First-principles data

RPA run on AlSb [F-43m], on the r2SCAN+rVV10 structure finished: energy of formation = -0.32 eV per atom [experimental value: formation enthalpy -50.2 kJ/mol, or -0.26 eV/atom]
HSEsol run on orthorhombic K₂O₂ (potassium peroxide) [Cmce, orthorhombic] finished: volume = 18.2 Å³ per atom [experimental value: volume 19.10 Å³/atom (diffraction)]
revPBE run on rock-salt lanthanum antimonide finished: lattice constant a = 6.594 Å [experimental value: a = 6.49 Å (diffraction)]
MS2 run on YbIn3 [Pm-3m] finished: longitudinal speed of sound = 3.36 km/s, transverse speed of sound = 1.95 km/s, Debye temperature = 224 K
optB88-vdW run on tetragonal Au₂Zr [I4/mmm, tetragonal] finished: lattice constant a = 3.596 Å, lattice constant c = 8.833 Å [experimental value: a = 3.53 Å (MoSi2 type)]
AM05 run on hexagonal Co₃LuB₂ [P6/mmm, hexagonal] finished: longitudinal speed of sound = 6.52 km/s, transverse speed of sound = 3.78 km/s, Debye temperature = 573 K [experimental value: Debye temperature 476 K (calorimetric, specific heat)]
PBE0 run on monoclinic samarium niobate finished: lattice constant a = 7.182 Å, lattice constant b = 11.196 Å, lattice constant c = 5.135 Å, cell angle β = 131.51 degrees [experimental value: b = 11.18 Å (powder XRD, on the paper's own axes)]
RPBE run on cubic RhHf [Pm3̄m, cubic] finished: energy of formation = -0.82 eV per atom [experimental value: formation enthalpy -192 kJ/mol (give or take 0.023)]